Computed values

Compound; Space group; Case; expt.; Functional; Remark; Result
spinel ZnGa2O4; -; substitutional Hf on the Ga site (HfGa), 1 out of 8; -; r2SCAN+D3(BJ); -; "calculated widest gap near the Fermi level 3.057 eV; calculated gap between filled and empty levels 0.000 eV"
fergusonite GdTaO4; C2/c; substitutional Cu on the Ta site (CuTa), 1 out of 4; -; r2SCAN; -; "calculated widest gap near the Fermi level 3.113 eV; calculated gap between filled and empty levels 0.482 eV"
double perovskite Ba2YSbO6; -; substitutional La on the Y site (LaY), 1 out of 4; -; DD-PBE0; -; "calculated widest gap near the Fermi level 6.520 eV; calculated gap between filled and empty levels 6.520 eV"
orthorhombic GeF2; P212121; substitutional Bi on the Ge site (BiGe), 1 out of 8; -; HSE06; -; "calculated widest gap near the Fermi level 1.987 eV; calculated gap between filled and empty levels 1.880 eV; net spin moment of the cell 1 μB; largest spin moment on one atom 0.486 μB"
orthorhombic CsKZnSn; Ama2; neutral vacant Sn site (VSn), calculated in a cell of 32 atoms; -; HSE06; -; "calculated widest gap near the Fermi level 0.581 eV; calculated gap between filled and empty levels 0.300 eV"
KNa2ScBr6; R3; La substituting for Sc, 1 in 4; -; HSE06; -; "calculated widest gap near the Fermi level 4.844 eV; calculated gap between filled and empty levels 4.844 eV"
Ba5In4S7Te4; Imm2; -; band gap = 2.13 eV (optical absorption edge); r2SCAN; -; "calculated widest gap near the Fermi level 1.666 eV; calculated gap between filled and empty levels 1.666 eV"
Si2S3Se; Cm; As substituting for S (site 2 of 3), 1 in 24; -; LDA; doubtful; calculated widest gap near the Fermi level 1.579 eV
orthorhombic SrFe2OSe2; Pmmn; substitutional P on the Se site (PSe), 1 out of 8; -; HSE06; "not the ground state; doubtful: the k-points may have missed a band edge, or a crossing of bands"; "calculated widest gap near the Fermi level 0.920 eV; calculated gap between filled and empty levels 0.134 eV"
TaMo3ReS10; -; substitutional W on the Mo site (WMo) (site 3 of 3) in a sheet, 1 out of 6; -; HSE06; -; "calculated widest gap near the Fermi level 1.160 eV; calculated gap between filled and empty levels 1.160 eV"
tetragonal WO3; P-421m; substitutional Au on the W site (AuW), x_Au = 12.5%; undoped WO3 (P21/c): band gap = 2.7 eV; HSE06; doubtful; "calculated widest gap near the Fermi level 1.430 eV; net spin moment of the cell 0.500 μB; largest spin moment on one atom 0.103 μB"
triclinic CsP2H3O6; P-1; substitutional S on the P site (SP) (site 2 of 2), 1 out of 4; -; HISS; doubtful; calculated widest gap near the Fermi level 3.131 eV
Ba4Te2PS7; Cm; middle pair; -; B1WC; -; "calculated widest gap near the Fermi level 2.268 eV; calculated gap between filled and empty levels 2.268 eV"
trigonal Zn4SSe3; P3m1; -; -; HSE06; -; "calculated widest gap near the Fermi level 2.539 eV; calculated gap between filled and empty levels 2.539 eV"
BaNiO2; Cmcm; Rh substituting for Ni, 1 in 8; -; r2SCAN+rVV10; -; "calculated widest gap near the Fermi level 0.275 eV; calculated gap between filled and empty levels 0.275 eV"
RbKAuP; Amm2; -; -; r2SCAN; -; "calculated widest gap near the Fermi level 1.092 eV; calculated gap between filled and empty levels 1.092 eV"
triclinic Si8Ge3Sn5; P1; substitutional Pb on the Sn site (PbSn) (next to 1 Ge and 3 Si), 1 out of 10; -; r2SCAN-L; -; "calculated widest gap near the Fermi level 0.206 eV; calculated gap between filled and empty levels 0.206 eV"
tetradymite-type Bi2Te2Se; R-3m; O substituting for Se, 1 in 7; undoped Bi2Te2Se (R-3m): band gap = 0.3 eV; HSE06+D3(BJ); -; "calculated widest gap near the Fermi level 0.445 eV; calculated gap between filled and empty levels 0.445 eV"
monoclinic BaV2O6; C2/m; substitutional F on the O site (F(O)) (site 2 of 3), 1 out of 36; -; HSE06; -; "calculated widest gap near the Fermi level 3.279 eV; calculated gap between filled and empty levels 0.364 eV; net spin moment of the cell 1 μB; largest spin moment on one atom 0.326 μB"
alpha-K2Bi8Se13; -; substitutional Sb on the Bi site (SbBi) (site 2 of 4), 1 out of 16; undoped K2Bi8Se13 (β, P21/m): band gap = 0.59 eV (298 K); r2SCAN+D3(BJ); -; "calculated widest gap near the Fermi level 0.988 eV; calculated gap between filled and empty levels 0.988 eV"
rhombohedral CaMnF6; R-3; neutral Mn interstitial (Mn(i)), calculated in a cell of 32 atoms; -; vdW-DF-cx; -; "calculated widest gap near the Fermi level 1.005 eV; calculated gap between filled and empty levels 0.000 eV"
monoclinic In4GaPAs4; Cm; neutral vacant As site (VAs) (site 3 of 4), calculated in a cell of 30 atoms; -; PBEsol; -; "calculated widest gap near the Fermi level 0.533 eV; calculated gap between filled and empty levels 0.000 eV"
hexagonal perovskite Ba5Ta4O15; -; -; band gap = 3.98 eV (powder, UV-vis diffuse reflectance); HSE06; -; "calculated widest gap near the Fermi level 4.650 eV; calculated gap between filled and empty levels 4.650 eV"
tetragonal GaB4P4Sb; I-4; neutral vacant P site (VP), calculated in a cell of 30 atoms; -; r2SCAN; -; "calculated widest gap near the Fermi level 0.405 eV; calculated gap between filled and empty levels 0.000 eV"